Calculated properties

[hybrid DFT (HSE06)] Ir2FeNi (I-4m2): theoretical band gap = 0.00 eV
[GLLB-SC] In2TeS4 (C2/m), -2.25% (001) biaxial strain: theoretical band gap = 2.01 eV
[mBJ] Mg6SeS5 (P-62m): theoretical band gap = 4.34 eV
[HSEsol] Mg3Pt2AuGa3 (P-62m): theoretical band gap = 0.00 eV
[hybrid DFT (HSE06)] RbS3Br (R3m): theoretical band gap = 2.77 eV
[HISS] PbSnTe2 (R3m): theoretical band gap = 0.75 eV
[ωB97X] Al2BP3 (Imm2): theoretical band gap = 6.26 eV
[vdW-DF-cx] Cd2Fe3Si (R-3m), +2.4% (0001) biaxial strain: theoretical band gap = 0.00 eV
[r2SCAN+SOC] Hf2RuN3 (Immm), at the lattice parameters of Hf2NbN3: theoretical band gap = 0.00 eV
[hybrid DFT (HSE06)] SnCd3STe3 (Pm), at the lattice parameters of SnGe3STe3: theoretical band gap = 0.00 eV
[hybrid DFT (HSE06)] chalcopyrite ZnGeSb2 (I-42d), -3% biaxial strain in the (001) plane: theoretical band gap = 0.53 eV
[hybrid DFT (HSE06)] LaSc2InN4 (Pmmm): theoretical band gap = 0.87 eV
[hybrid DFT (HSE06)] BeAg2SnTe4 (I-42m) (remark: doubtful): theoretical band gap = 0.36 eV
[HSEsol] HfZr2Ni3 (P4/mmm): theoretical band gap = 0.00 eV
[DD-r2SCANH+SOC] HPbSeCl (C2/m), +1.5% (001) biaxial strain: theoretical band gap = 2.75 eV
[GW (G₀W₀@HSE06)] BeCdSe2 (Cm), at 1 GPa: theoretical band gap = 3.02 eV
[r2SCAN+D3(BJ)] ZrTaSnTe6 (P3m1): theoretical band gap = 0.00 eV
[HSE06+D3] stibnite Sb2S3 (Pnma), +2% uniaxial strain along [001], other dimensions held: theoretical band gap = 1.90 eV [experiment: unstrained Sb2S3 (Pnma): band gap 1.78 eV (direct)]
[hybrid DFT (HSE06)] Ag2CdSiTe4 (I-42m): theoretical band gap = 1.10 eV
[hybrid DFT (HSE06)] KLaTi2O6 (C2/m), uniaxially strained by -1% along [010]: theoretical band gap = 5.13 eV
[mTASK] Cu5Au (C2/m): theoretical band gap = 0.00 eV
[DFT (LDA)] In2GaAl2As5 (Imm2): theoretical band gap = 0.66 eV
[rVV10] PtSeTe (P21/m): theoretical band gap = 0.00 eV
[hybrid DFT (HSE06)] wurtzite BeSe: theoretical band gap = 4.16 eV [experiment: BeSe (adamantine, F-43m): band gap 4.3 eV (300 K)]
[HISS+SOC] CaScNi2Al4 (Amm2), at the lattice parameters of YScNi2Al4: theoretical band gap = 0.00 eV
[hybrid DFT (HSE06)] Ta2NbMn3Co3Ga3 (Imm2) (remark: doubtful): theoretical band gap = 1.14 eV
[hybrid DFT (HSE06)] KAg2SbSe4 (I-42m) (remark: doubtful): theoretical band gap = 1.08 eV
[hybrid DFT (HSE06)] CuSnF6 (P-1): theoretical band gap = 4.29 eV
[hybrid DFT (HSE06)] Sr2InO3F (P4/nmm), at the lattice parameters of Ba2InO3F: theoretical band gap = 3.02 eV
[DD-PBE0] SrCaC2O6 (R-3): theoretical band gap = 8.87 eV
[hybrid DFT (HSE06)] pyrite PdSe2, at 16 GPa: theoretical band gap = 0.00 eV [experiment: PdSe2 (Pbca) at ambient pressure: band gap 0.4 eV (powder, resistivity)]
[hybrid DFT (HSE06)] MgLa2SiO6 (R-3): theoretical band gap = 5.44 eV